Task: estimate the DFT (PBEsol) result for VNiGe (P-6m2).
Answer: atomic volume 12.6 Å³ per atom

Task: estimate the DFT (PBEsol) result for Nb5Pd (P4/mmm).
Answer: atomic volume 17.1 Å³ per atom

Q: What does PET-OMAD-S (machine-learned potential) give for TiV2MoN2 (Imm2)?
A: The atomic volume is 11.1 Å³ per atom.

Task: estimate the DFT (PBEsol) result for ZrHfCrSe (Pmma) ((2,2) superlattice).
Answer: atomic volume 17.7 Å³ per atom

Task: estimate the MACE-MPA-0 (machine-learned potential) result for Ti2W4MnCo (P21/m) ((2,2) superlattice).
Answer: atomic volume 14.9 Å³ per atom

Q: What does TM give for NbNi (Pmma)?
A: The atomic volume is 13.9 Å³ per atom.

Task: estimate the PET-MAD-S 1.6 (machine-learned potential) result for BaSrCu2Ge4 (C2/m) (2 + 2 superlattice).
Answer: atomic volume 21.6 Å³ per atom

Task: estimate the DFT (r2SCAN) result for Cs2Pb2AsP (R3m) (1 + 1 superlattice).
Answer: atomic volume 37.1 Å³ per atom

Task: estimate the DFT (PBEsol) result for Ti2Ru3BiSb (R3m) (1 + 1 superlattice).
Answer: atomic volume 17.0 Å³ per atom

Task: estimate the hybrid DFT (HSE06) result for InNbO4 (P21212).
Answer: atomic volume 12.1 Å³ per atom
Experiment gives InNbO4 (P2/c) a volume of 11.96 Å³/atom (diffraction).

Task: estimate the DFT (r2SCAN) result for Mn2FeIr2CoAlGa (Pmm2) ((1,1) superlattice).
Answer: atomic volume 13.2 Å³ per atom

Task: estimate the MACE-MPA-0 (machine-learned potential) result for NpGa2 (P6/mmm) (remark: doubtful: it relaxed to a cell whose proportions differ from the given one's by over 8%).
Answer: atomic volume 18.9 Å³ per atom

Q: What does DFT (PBEsol) give for Fe2MnPt (P-6m2)?
A: The atomic volume is 12.9 Å³ per atom.

Task: estimate the hybrid DFT (HSE06) result for La2Au2AlInGa4 (Pmm2) ((2,2) superlattice).
Answer: atomic volume 21.4 Å³ per atom

Task: estimate the DFT (r2SCAN) result for Ti2CdAu (P4mm) ((1,1) superlattice).
Answer: atomic volume 17.6 Å³ per atom

Task: estimate the DFT (r2SCAN) result for ordered AlSe0.5S0.5 (Cmmm) ((1,1) superlattice).
Answer: atomic volume 18.8 Å³ per atom

Task: estimate the SevenNet-l3i5 (machine-learned potential) result for Cu3Ag3Al2 (Pmm2) ((1,1) superlattice).
Answer: atomic volume 14.9 Å³ per atom

Q: What does DFT (PBEsol) give for BaCuAs (Cmcm)?
A: The atomic volume is 28.7 Å³ per atom.

Task: estimate the SevenNet-0 (machine-learned potential) result for ZnSiO3 (R3c).
Answer: atomic volume 8.7 Å³ per atom
Experimentally, ZnSiO3 (C2/c) has a volume of 11.05 Å³/atom (diffraction).

Q: What does DFT (PBEsol) give for CdInSbSe (R3m)?
A: The atomic volume is 31.3 Å³ per atom.

Q: What does DFT (PBEsol) give for TiHfCN (C2/m)?
A: The atomic volume is 10.7 Å³ per atom.

Q: What does PET-OMAD-S (machine-learned potential) give for VZnAl2 (I-4m2)?
A: The atomic volume is 14.1 Å³ per atom.

Q: What does hybrid DFT (HSE06) give for Fe3Co (Pmmn) (remark: doubtful: it relaxed to a cell whose proportions differ from the given one's by over 8%)?
A: The atomic volume is 12.5 Å³ per atom.

Task: estimate the hybrid DFT (HSE06) result for Ni2Sn2Al (P-3m1).
Answer: atomic volume 16.4 Å³ per atom

Task: estimate the PET-OMat-S (machine-learned potential) result for SrMg3Ag2 (P6/mmm).
Answer: atomic volume 24.7 Å³ per atom

Q: What does hybrid DFT (HSE06) give for SnSiO4 (Cmmm)?
A: The atomic volume is 9.8 Å³ per atom.

Q: What does DFT (r2SCAN) give for PtPdNiGa (Pmmm)?
A: The atomic volume is 13.6 Å³ per atom.

Q: What does mBEEF give for IrSnPb (P4/mmm) ((2,2) superlattice)?
A: The atomic volume is 22.3 Å³ per atom.

Q: What does SevenNet-l3i5 (machine-learned potential) give for hexagonal Gd2O3 (P-3m1)?
A: The atomic volume is 14.5 Å³ per atom.
In the lab, Gd2O3 (Ia-3) shows a volume of 15.80 Å³/atom (293 K, diffraction).

Task: estimate the DFT (r2SCAN) result for RbScSeS (Pm) ((3,3) superlattice).
Answer: atomic volume 26.0 Å³ per atom

Q: What does PET-MAD-S 1.6 (machine-learned potential) give for ordered Os4Al0.5Ga0.5 (P4/m) ((1,1) superlattice)?
A: The atomic volume is 14.0 Å³ per atom.

Q: What does DFT (r2SCAN) give for Ta3W3Au2 (R32) ((1,1) superlattice)?
A: The atomic volume is 16.8 Å³ per atom.